Simulation summary

## PdGaGeIrTe2 in Pca2_1
rev-vdW-DF2 results
average volume per atom: 20.5 Å³/atom

## CuAu-ordered Ga2SbAs in P-4m2
HSE results
calculated min. direct gap: 0.66 eV
calculated band gap with SOC: 0.45 eV
lab value: GaAs0.5Sb0.5 (alloy, F-43m): band gap 0.81 eV

## La2SnSe in R-3m
r²SCAN results
average volume per atom: 32.5 Å³/atom

## PbIn16Se7S16 in Cmm2
HSEsol results
calculated bandgap: 1.88 eV

## La3BN in Pnma
r²SCAN results
theoretical density: 6.37 g/cc
signed distance to the hull of all other phases (positive above): 197 meV/atom
energy of cohesion: 5.14 eV atom⁻¹
DOS(EF): 0.48 per eV per atom

## Pd3Al4 in R-3m, helium in an interstitial position
r²SCAN results
remark: in a cell of 21 atoms
single-atom helium binding energy in the host: -1.39 eV
volume occupied by a single inserted He atom: 4.5 Å^3

## Y3ZrTiSn3 (11-22) in P-6c2
r²SCAN results
surface energy σ: 1.25 J m-2

## Sc7Sn2N6 in P6_3/mmc
r2SCAN+rVV10 results
average volume per atom: 13.7 Å³/atom

## Ta3IrGe2C in Fd-3m
GGA-PBEsol results
magnetization M: 0.00 μB per atom

## NiAs-type BaO in P63/mmc
HSE results
calculated min. direct gap: 3.84 eV
calculated band gap with SOC: 3.80 eV
lab value: BaO (NaCl type, Fm-3m): smallest direct gap 3.98 eV (single crystal, 2 K, direct gap at X point); BaO (rocksalt, Fm-3m): band gap 4.0 eV

## Nd11As11Se10 in C2/m
r2SCAN+rVV10 results
ΔHf: -1.70 eV atom⁻¹

## Cd4Zn12S15 in I-43m
r2SCAN+rVV10 results
incompressibility: 73 GPa

## Na3Ge3TaSi2O14 in P1
r²SCAN results
hole polaron level depth (ε_pol − E_VBM): 2.60 eV
self-trapping energy for holes: 1.08 eV

## DyYF6 in P321
r²SCAN results
ΔHf: -4.49 eV atom⁻¹

## BaLu2Hf4S12 in C2/m
r2SCAN with spin-orbit coupling results
r2SCAN+SOC band gap: 1.89 eV

## double perovskite Sr2MgTeO6 in I4/m
a hybrid's calculation of manganese's light (HSE06 ΔSCF on r2SCAN+U's structure, scaled to measurement) results
photon energy of Mn(II) emission: 1.98 eV

## NbCoCuIn (110) in F-43m
r²SCAN results
surface energy σ: 1.75 J m-2

## MoPt2 in Immm, (001) surface
r²SCAN results
surface energy σ: 2.50 J m-2

## TiSb2 (210) in Pnma
r2SCAN+rVV10 results
work function Φ: 4.46 eV

## Hf3(BO3)4 in I-43d
r²SCAN results
ΔHf: -2.94 eV atom⁻¹

## KYS2 in R-3m
r2SCAN+rVV10 results
smallest vertical gap to the next band up among states near the conduction band edge: 2.46 eV
lightest principal electron mass: 0.52 m0
heaviest principal electron mass: 0.73 m0
energy separation between the CBM and the opposite-spin conduction band edge: 0.00 eV
energy separation to the next conduction band at the CBM: 2.90 eV
smallest energy separation to the next band among states near the valence band maximum: 0.00 eV

## Ba7Ca16BeBr48 in P31m
r²SCAN results
G-modulus: 7 GPa
E: 19 GPa

## half-Heusler TiPtGe, hydrogen in an interstitial position
r²SCAN results
remark: in a cell of 12 atoms
volume occupied by a single inserted H atom: 2.2 Å^3

## MgTiPt2 in Fm-3m
GGA-PBEsol results
average volume per atom: 15.4 Å³/atom

## Nb5N8 in Cmm2
r²SCAN results
magnetization M: 0.00 μB per atom

## TlIn7Te8Se4 in P1
r2SCAN+rVV10 results
ΔHf: -0.45 eV atom⁻¹

## NaLiZnTe2 in P3m1, zinc-site copper
the study of a defect (r2SCAN, against HSE06's band edges, with one trapped carrier's self-interaction removed) results
ΔEf of the defect at midgap under optimal growth conditions for its formation: 0.06 eV

## YAu3 (001) in Pmmn
the study of adsorption in HSE06+D4 (starting from r2SCAN's structures) results
O adsorption energy (HSE06+D4): 0.76 eV

## Ti2Ge2Nb2N3 (0001) in P-3m1
r²SCAN results
surface energy σ: 0.67 J m-2

## Mg3Rh4Tl2H in I4/mmm
GGA-PBEsol results
ΔHf: -0.25 eV atom⁻¹

## InBO3 in P6_322
r²SCAN results
theoretical density: 5.42 g/cc
energy of cohesion: 5.66 eV atom⁻¹

## V2WRe4Al (102) in I4/mmm
r²SCAN results
surface energy σ: 3.49 J m-2